First-principles data

We ran r2SCAN-L on MgCdZn2Te4 (R3m) and found that its E_f is -0.63 eV per atom.
When F6 Fr1 Ru1 (R-3m, No. 166) is calculated with HSE03 (remark: without LO-TO splitting), the top zone-centre optical mode is 667 cm⁻¹.
When Ca1 Cu2 Sn2 (C2/m, No. 12) is calculated with r2SCAN+D3(BJ), the E_f is -0.34 eV per atom.
We ran HSE03+SOC on Ga1 Pt1 Si1 (P4/nmm, No. 129) and found that its calculated band-gap energy is 0.00 eV.
When B1 barium telluride (pressure: 0.5 GPa) is calculated with DFT (PBEsol), the orientationally averaged effective hole mass (harmonic average) is 0.343 m_0.
We ran r2SCAN+D3(BJ) on C1 Ge1 Si2 (Fmm2, No. 42) ([001] axis strained by -2.4%, remaining dimensions unchanged) and found that its electronic DOS in a window of about ±0.2 eV centered on the Fermi energy is 0.028 states/eV per atom.
When Cu8 Nb1 V1 (Cmmm, No. 65) is calculated with DFT (PBEsol) (remark: without LO-TO splitting), the top zone-centre optical mode is 291 cm⁻¹.
When KAu (potassium auride) (Fm-3m, No. 225) is calculated with DFT (r2SCAN), the cell volume per atom is 37.0 A^3/atom.
When Mg1 Mn4 Sn1 (F-43m, No. 216) is calculated with HISS+SOC, the electronic DOS in a window of about ±0.2 eV centered on the Fermi energy is 0.518 states/eV per atom.
We ran DFT (r2SCAN) on In1 O7 Ta1 Y2 (Ama2, No. 40) and found that its E_f is -3.22 eV per atom.
When Mg3 O4 Zn1 (Pmm2, No. 25) is calculated with hybrid DFT (HSE06), the calculated smallest direct gap is 4.553 eV.
When Fe1 I4 Li1 (I-4, No. 82) is calculated with hybrid DFT (HSE06), the E_f is -0.84 eV per atom.
We ran DFT (r2SCAN) on Hf1 Sc1 Zr2 (Cmmm, No. 65) and found that its E_f is 0.06 eV per atom.
When Ta5Ru (C2/m) (-1.5% uniaxial strain along [010]) is calculated with PET-OMat-S (machine-learned potential), the frequency of the lowest Γ-point optical mode (negative values denote imaginary frequencies) is 112.7 cm⁻¹.
We ran DFT (PBEsol) on Pb2 S2 Se1 Sn1 (P3m1, No. 156) and found that its cell volume per atom is 25.9 A^3/atom.
We ran hybrid DFT (HSE06) on Zn2Ga2O5 (R3m) (-3% biaxial strain in the (10-10) plane) and found that its calculated band-gap energy is 3.12 eV.
Measurements on unstrained GaN (F-43m) find a highest zone-centre phonon of 552 cm⁻¹. When rock-salt gallium nitride (biaxial ε_∥ = +3%, (110) plane) is calculated with DFT (r2SCAN) (remark: without LO-TO splitting), the top zone-centre optical mode is 225 cm⁻¹.
We ran DFT-LDA on Li2 Mg1 Se4 Sn1 (I-4, No. 82) and found that its cell volume per atom is 24.4 A^3/atom.
When CdS0.8Te0.2 (alloy, wurtzite, P63mc) is measured, the optical gap is 2.0 eV (film, direct allowed transition, optical transmission). When Cd5S4Te (I-4m2) is calculated with DFT (PBEsol), the calculated smallest direct gap is 0.464 eV.
When In1 Ni2 Pd1 (P4/mmm, No. 123) is calculated with DFT (PBEsol), the magnetization M is 0.15 Bohr magnetons per atom.
We ran AM05 on Ge1 Mn3 (P63/mmc, No. 194) and found that its E_f is -0.10 eV per atom.
We ran optB88-vdW on Ga2 Se1 Te2 (R-3m, No. 166) and found that its electronic DOS in a window of about ±0.2 eV centered on the Fermi energy is 0.396 states/eV per atom.
When Al1 C1 Ti1 (P4/nmm, No. 129) is calculated with LAK, the electronic DOS in a window of about ±0.2 eV centered on the Fermi energy is 0.445 states/eV per atom.
When LuScSe2 (R3m) is calculated with DFT (PBEsol), the in-plane ρ_0 × λ (⊥ c) is 35.72 10⁻¹⁶ Ω m², the (ρλ)_c is 47.60 10⁻¹⁶ Ω m², the Poisson's ratio (Hill) is 0.262, the longitudinal sound velocity v_l (polycrystalline) is 4.574 km/s, the polycrystalline shear wave velocity is 2.598 km/s and the Debye temperature from elastic constants is 313.4 K.
When BaAg2SiS3Se (P1) is calculated with optB88-vdW, the electron band mass is 0.24 m_0.
When Br4 Cl2 Hf1 Na2 (C2/m, No. 12) (fixed In2HfCl2Br4 cell) is calculated with DFT (r2SCAN), the frequency of the lowest Γ-point optical mode (negative values denote imaginary frequencies) is -31.89 cm⁻¹, the average electronic part of the relative permittivity is 2.951 and the direction-averaged n(0) is 1.718.
When Rh1 Sr1 Zn1 (P-6m2, No. 187) is calculated with DFT (PBEsol), the cell volume per atom is 22.3 A^3/atom.
We ran DFT (PBEsol) on AuCrS2 (R-3m) (-2% biaxial strain in the (10-10) plane) and found that its magnetization M is 0.00 Bohr magnetons per atom.
We ran hybrid DFT (HSE06) on Br4 K1 Rb1 Tl2 (P2/m, No. 10) and found that its maximum zone-centre vibrational frequency of the computational cell is 104.4 cm⁻¹.
When MgCrO4 (magnesium chromate) (I41/amd, No. 141) is calculated with LAK, the calculated band-gap energy is 2.19 eV.
When Cs1 K1 S1 (P4/nmm, No. 129) is calculated with DFT (r2SCAN), the calculated band-gap energy is 2.88 eV.
When In1 La2 Sn1 (P4/mmm, No. 123) is calculated with DFT (PBEsol), the elastic stiffness c13 is 35.72 GPa, the elastic stiffness c33 is 76.19 GPa, the elastic stiffness c44 is 32.99 GPa, the Poisson's ratio (Hill) is 0.276, the longitudinal sound velocity v_l (polycrystalline) is 3.581 km/s and the polycrystalline shear wave velocity is 1.993 km/s.